Computed values

| compound | space group | case | method | result | expt. |
|---|---|---|---|---|---|
| Zn2SiO4-V | - | - | DD-r2SCANH | calculated E_g^dir 5.505 eV | Zn2SiO4 (willemite, R-3): band gap = 5.4 eV |
| rhombohedral MgHg5Te6 | R32, no. 155 | - | r2SCAN | cell volume per atom 35.8 Å³/atom | - |
| PF3 | Ama2 | +0.75% biaxial strain in the (100) plane | G0W0+BSE | electron–hole binding energy of the lowest direct excitonic state 2.895 eV; optical gap (lowest bright exciton) 7.588 eV; refractive index at 589 nm including excitonic effects 1.395 | - |
| cubic NiGe | P213, no. 198 | +1% strain applied along the [111] axis | PET-MAD-S 1.6 (machine-learned potential) | cell volume per atom 12.9 Å³/atom | unstrained NiGe (Pnma): volume = 13.40 Å³/atom (diffraction) |
| trigonal KCdCrBr6 | P312, no. 149 | (0001) biaxial strain, ε = +0.5% | HLE17 | largest local magnetic moment (spin contribution) 3.360 μ_B | - |
| monoclinic IrRhSi2 | P21/m, no. 11 | (010) biaxial strain, ε = +1% | SevenNet-l3i5 (machine-learned potential) | E(ε) − E(0) 1.725 meV per atom; average in-plane normal stress (+ tensile, − compressive) 2.018 GPa | - |
| cubic TiCoCuAl | F-43m, no. 216 | - | PET-OMat-S (machine-learned potential) | Voigt–Reuss–Hill shear modulus 52.54 GPa; Young's modulus (Voigt–Reuss–Hill average) 141.6 GPa; elastic stiffness constant C11 188.4 GPa; elastic stiffness constant C12 138.4 GPa; elastic stiffness constant C44 85.99 GPa; Hill-averaged Poisson ratio 0.348 | - |
| V4Mo3Ru2 | P-3m1 | at 8 GPa | AM05 | electronic density of states near the Fermi level (within about 0.2 eV) 0.677 states/eV per atom | - |